Crystal  Space group  Case  Functional  Remark  Result  experiment
Ta3N2S  P6_3/mmc  -  HSE06  -  density of states N(E) averaged over approximately EF ± 0.4 eV 0.430 states/eV per atom  -
LaRhPb3  I4mm  -  r2SCAN  -  average volume per atom 28 Å3/atom  -
La2AgCuSi2  P-6m2  -  SCAN  -  density of states N(E) averaged over approximately EF ± 0.2 eV 0.448 states/eV per atom  -
RuNi2Cu  P-6m2  -0.75% uniaxial strain along [1-100]  HSE06  -  calculated Eg 0.0 eV  -
RbNaCdS2  I-4m2  -  TPSS  -  enthalpy of formation -0.9 eV per atom  -
WN  Pnma  -  LDA  -  average volume per atom 10 Å3/atom  WN (P-6m2): volume 10.23 Å³/atom (diffraction)
Al2Sc3N5  C2/m  -  LC-ωPBE  -  calculated Eg 6.4 eV  -
RbAlS2  Ama2  -  HSE06  -  unit-cell edge length a 5.817 Å; cell length b 12.44 Å; unit-cell edge length c 7.187 Å; ρ_calc 2.255 g/cm³; mean nearest-neighbour distance 2.528 Å; average nearest-neighbor distance around Rb (CN = 12) 3.830 Å  -
Zn4Pt2InAl  P-6m2  -  PBEsol  -  bulk elastic modulus 126 GPa  -
Ag2In2S3Se  C2  -  PET-MAD-S 1.6 (machine-learned potential)  -  enthalpy of formation -0.6 eV per atom  -
LuAu2In2  I4/mmm  -  HSE06  doubtful: it includes the strain energy of another functional's geometry  enthalpy of formation -0.5 eV per atom  -
LaNiIn2Si  Imm2  on the lattice of LaPdIn2Si  PBEsol  -  density of states N(E) averaged over approximately EF ± 0.2 eV 0.296 states/eV per atom  -
sphalerite ZnTe  -  -  PBEsol  -  average lattice thermal conductivity at 300 K 21.90 W/m-K; isotropic average of the lattice thermal conductivity tensor at 300 K in the absence of isotopic disorder 23.10 W/m-K  thermal conductivity 0.18 W/(cm K) (cubic, 300 K)
ferroelectric LiTaO3  R3c  +1.6% biaxial strain in the (10-10) plane  PBEsol  -  ΔE vs. the undeformed cell 4.796 meV per atom; ⟨σ∥⟩ (tension positive) 4.493 GPa  -
Sr2PtPd  Fm-3m  on the lattice of Ca2PtPd  PBEsol  -  density of states N(E) averaged over approximately EF ± 0.2 eV 0.162 states/eV per atom  -
CuPN2  I-42d  -1.2% uniaxial strain along [001]  rMGGAC  -  calculated Eg 1.9 eV  -
Au3AgCu2  P4/mmm  -  r2SCAN  -  min. optical phonon freq. at Γ (imag. as negative) 46.65 cm⁻¹  -
PtCdAg2  P4mm  -  r²SCAN+SOC  -  enthalpy of formation -0.1 eV per atom  -
KRb4CuO2Se  P4/mmm  -  MACE-MPA-0 (machine-learned potential)  -  min. optical phonon freq. at Γ (imag. as negative) 36.71 cm⁻¹  -
Pd2SO  Fmmm  -  SCAN+rVV10  -  density of states N(E) averaged over approximately EF ± 0.4 eV 0.211 states/eV per atom  -
CrCu3Se4  P-43m  -  MS-B86bl  -  magnetic moment 0.1 μB per atom  -
alpha-BaZrP2O8  -  -  r2SCAN  -  ρ_calc 3.852 g/cm³; mean nearest-neighbour distance 1.681 Å; unit-cell edge length a 8.565 Å; cell length b 5.334 Å; unit-cell edge length c 7.912 Å; β (conventional cell) 93.40 degrees  a = 8.563, b = 5.308, c = 7.896 Å (298 K, powder X-ray diffraction, on the paper's own axes)
ScGe  Cmcm  +1.6% biaxial strain in the (001) plane  LDA  -  min. optical phonon freq. at Γ (imag. as negative) 110.7 cm⁻¹  -
Ag2HgPbS2TeSe  P1  -  TASK  -  density of states N(E) averaged over approximately EF ± 0.2 eV 0.120 states/eV per atom  -
CsMg4PAs2  P4/mmm  -1% biaxial strain in the (100) plane  r2SCAN  -  min. optical phonon freq. at Γ (imag. as negative) 45.10 cm⁻¹; mean clamped-ion dielectric constant 6.277; mean long-wavelength refractive index 2.506  -
CaSc2ZrO6  R3  -  MACE-MPA-0+D3(BJ) (machine-learned potential)  without LO-TO splitting  highest Γ-point phonon frequency 634 cm⁻¹  -
Sb2O5  Fdd2  +2% biaxial strain in the (001) plane, other dimensions held  PBEsol  without LO-TO splitting  highest Γ-point phonon frequency 812 cm⁻¹  -
RuIn3  P4_2/mnm  -2.4% biaxial strain in the (110) plane  HSE06  -  calculated minimum direct energy gap 0.866 eV  -
Ag3CuCl4  I-42m  -  r²SCAN+rVV10  -  electron effective mass 0.27 m0  -
Cu5In  C2/m  -  PET-OMat-S (machine-learned potential)  -  min. optical phonon freq. at Γ (imag. as negative) 74.20 cm⁻¹  -
In2TaAsO8  Cmmm  -  r2SCAN  doubtful  electron effective mass 0.59 m0  -
Pd4Au3Al  I4/mmm  -  PET-OMat-S (machine-learned potential)  -  Hill shear modulus 37.14 GPa; isotropic Young's modulus in the Voigt–Reuss–Hill (VRH) scheme 102.9 GPa; elastic constant C11 189.4 GPa; elastic constant C12 110.5 GPa; elastic constant C13 145.1 GPa; elastic constant C33 178.9 GPa  -